{"formula": "AgTaS₃", "sg": "R3c, rhombohedral", "xc": "PBE", "density [g/cm³]": 6.187, "mean distance to the nearest neighbour [Å]": 2.364, "lattice constant a [Å]": 6.449, "lattice constant c [Å]": 17.21, "mean distance from the Ag site to its 6 nearest neighbours [Å]": 2.782, "experiment": "AgTaS3 (phase not stated): density = 6.82 g/cm³ (orthorhombic, layered)"}
{"formula": "HfNbSnO₆", "sg": "Imm2, orthorhombic", "xc": "PBE", "density [g/cm³]": 8.123, "mean distance to the nearest neighbour [Å]": 2.167, "lattice constant a [Å]": 3.597, "lattice constant b [Å]": 5.128, "lattice constant c [Å]": 10.77, "mean distance from the Sn site to its 8 nearest neighbours [Å]": 2.251}
{"formula": "TaNb₃N₄", "sg": "Pmm2, orthorhombic", "xc": "PBE", "density [g/cm³]": 9.783, "mean distance to the nearest neighbour [Å]": 2.225, "lattice constant a [Å]": 2.911, "lattice constant b [Å]": 2.912, "lattice constant c [Å]": 10.32, "mean distance from the N site to its 6 nearest neighbours [Å]": 2.239}
{"formula": "La₅N₄Sb", "sg": "C2/m, monoclinic", "xc": "PBEsol", "density [g/cm³]": 6.601, "mean distance to the nearest neighbour [Å]": 2.543, "lattice constant a [Å]": 12.31, "lattice constant b [Å]": 3.680, "lattice constant c [Å]": 10.87, "β of the conventional cell [°]": 117.0}
{"formula": "Al", "sg": "Fm-3m", "xc": "LDA", "density [g/cm³]": 2.830, "mean distance to the nearest neighbour [Å]": 2.818, "lattice constant a [Å]": 3.986, "shortest distance from Al to another atom [Å]": 2.818, "experiment": "density = 2.7 g/cm³ (cubic, 293 K), a = 4.05 Å (fcc, 298 K, X-ray diffraction)"}
{"formula": "SnGeGaSb₃Se₈", "sg": "Pm, monoclinic", "xc": "PBE+D3(BJ)", "density [g/cm³]": 6.185, "mean distance to the nearest neighbour [Å]": 2.695, "lattice constant a [Å]": 6.758, "lattice constant b [Å]": 3.900, "lattice constant c [Å]": 13.03, "β of the conventional cell [°]": 100.3}
{"formula": "Ti₂Ta₂Co₅Ni", "sg": "P4/mmm, tetragonal", "xc": "PBE", "density [g/cm³]": 10.17, "mean distance to the nearest neighbour [Å]": 2.565, "lattice constant a [Å]": 3.061, "lattice constant c [Å]": 14.14, "mean distance from the Ta site to its 9 nearest neighbours [Å]": 2.597}
{"formula": "CuAgNiGa", "sg": "F-43m, cubic", "xc": "PBE", "density [g/cm³]": 9.047, "mean distance to the nearest neighbour [Å]": 2.614, "lattice constant a [Å]": 6.038, "mean distance from the Ag site to its 8 nearest neighbours [Å]": 2.614}
{"formula": "ScVNi₂", "sg": "P4/mmm, tetragonal", "xc": "PBEsol", "density [g/cm³]": 6.528, "mean distance to the nearest neighbour [Å]": 2.531, "lattice constant a [Å]": 2.942, "lattice constant c [Å]": 6.268, "mean distance from the Ni site to its 13 nearest neighbours [Å]": 2.712}
{"formula": "CsInClBr", "sg": "P4mm", "xc": "PBEsol", "density [g/cm³]": 4.755, "mean distance to the nearest neighbour [Å]": 3.387, "lattice constant a [Å]": 3.982, "lattice constant c [Å]": 7.998, "mean distance from the Cs site to its 14 nearest neighbours [Å]": 3.730}
{"formula": "B2 TiFe", "xc": "PBEsol", "density [g/cm³]": 6.971, "mean distance to the nearest neighbour [Å]": 2.522, "lattice constant a [Å]": 2.912, "mean distance from the Fe site to its 8 nearest neighbours [Å]": 2.522, "experiment": "density = 6.5 g/cm³ (CsCl type), a = 2.977 Å (CsCl structure, 298 K)"}
{"formula": "InLi₃Se₂", "sg": "Cmme, orthorhombic", "case": "at 1.5 GPa", "xc": "PBEsol", "density [g/cm³]": 3.498, "mean distance to the nearest neighbour [Å]": 2.550, "shortest distance from Li to its first shell of neighbours [Å]": 2.542, "longest distance from Li to its first shell of neighbours [Å]": 2.678, "change in volume [%]": -21.00}
{"formula": "PbSi₃C₃Sn", "sg": "Cm, monoclinic", "xc": "PBEsol", "density [g/cm³]": 6.062, "mean distance to the nearest neighbour [Å]": 2.008, "lattice constant a [Å]": 15.45, "lattice constant b [Å]": 3.154, "lattice constant c [Å]": 5.309, "β of the conventional cell [°]": 109.1}
{"formula": "La₃AgSiS₇", "sg": "P6₃, hexagonal", "xc": "r2SCAN", "density [g/cm³]": 4.661, "mean distance to the nearest neighbour [Å]": 2.430, "lattice constant a [Å]": 10.48, "lattice constant c [Å]": 5.816, "mean distance from the Si site to its 4 nearest neighbours [Å]": 2.129, "experiment": "a = 10.421, c = 5.785 Å (293 K, diffraction)"}
{"formula": "InAl₅Sb₆", "sg": "Cm, monoclinic", "xc": "PBE", "density [g/cm³]": 4.351, "mean distance to the nearest neighbour [Å]": 2.706, "lattice constant a [Å]": 23.06, "lattice constant b [Å]": 4.441, "lattice constant c [Å]": 7.305, "β of the conventional cell [°]": 90.01}
{"formula": "SrNbO3", "sg": "I4/mcm", "case": "at 5 GPa", "xc": "PBE", "density [g/cm³]": 5.857, "mean distance to the nearest neighbour [Å]": 2.148, "shortest distance from Nb to another atom [Å]": 2.020}
{"formula": "FePt", "sg": "Pm-3m, cubic", "xc": "PBEsol", "remark": "not the ground state", "density [g/cm³]": 15.26, "mean distance to the nearest neighbour [Å]": 2.608, "lattice constant a [Å]": 3.011, "mean distance from the Fe site to its 8 nearest neighbours [Å]": 2.608, "experiment": "FePt (P4/mmm): density = 15.5 g/cm³ (equiatomic permanent-magnet alloy)"}
{"formula": "GeZrSi₂O₈", "sg": "I-4m2, tetragonal", "xc": "PBEsol", "density [g/cm³]": 4.713, "mean distance to the nearest neighbour [Å]": 1.702, "lattice constant a [Å]": 6.394, "lattice constant c [Å]": 6.000, "mean distance from the Ge site to its 8 nearest neighbours [Å]": 2.111}
{"formula": "B1 YN", "case": "+0.8% strain applied along the [110] axis", "xc": "PBE", "density [g/cm³]": 5.795, "mean distance to the nearest neighbour [Å]": 2.444, "shortest distance from N to its first shell of neighbours [Å]": 2.444, "longest distance from N to its first shell of neighbours [Å]": 2.456, "mean transverse strain [%]": -0.153, "experiment": "unstrained YN (cubic, Fm-3m): density = 5.9 g/cm³ (theoretical density)"}
{"formula": "ZrGeO₄", "sg": "Cmmm, orthorhombic", "xc": "PBE", "density [g/cm³]": 5.497, "mean distance to the nearest neighbour [Å]": 1.964, "lattice constant a [Å]": 6.601, "lattice constant b [Å]": 6.751, "lattice constant c [Å]": 3.089, "mean distance from the Ge site to its 6 nearest neighbours [Å]": 1.959}
{"formula": "AlBAs2", "sg": "P-6m2", "xc": "PBE+D3(BJ)", "density [g/cm³]": 3.099, "mean distance to the nearest neighbour [Å]": 2.186, "lattice constant a [Å]": 3.787, "lattice constant c [Å]": 8.095, "mean distance from the As site to its 3 nearest neighbours [Å]": 2.186}
{"formula": "Ni", "sg": "Fm-3m", "xc": "PBEsol", "density [g/cm³]": 9.385, "mean distance to the nearest neighbour [Å]": 2.449, "lattice constant a [Å]": 3.463, "mean distance from the Ni site to its 12 nearest neighbours [Å]": 2.449, "experiment": "density = 8.9 g/cm³ (fcc, 298 K), a = 3.52 Å (fcc, 298 K)"}
{"formula": "InCl", "sg": "Pm-3m, cubic", "xc": "r2SCAN", "density [g/cm³]": 4.522, "mean distance to the nearest neighbour [Å]": 3.297, "lattice constant a [Å]": 3.807, "mean distance from the In site to its 8 nearest neighbours [Å]": 3.297, "experiment": "InCl (phase not stated): density = 4.19 g/cm³ (cubic)"}
{"formula": "NiMn2Se4", "sg": "Fd-3m", "case": "+0.75% uniaxial strain along [001]", "xc": "PBE", "remark": "doubtful", "density [g/cm³]": 5.899, "mean distance to the nearest neighbour [Å]": 2.378, "shortest distance from Mn to its first shell of neighbours [Å]": 2.518, "longest distance from Mn to its first shell of neighbours [Å]": 2.527, "mean transverse strain [%]": -0.207}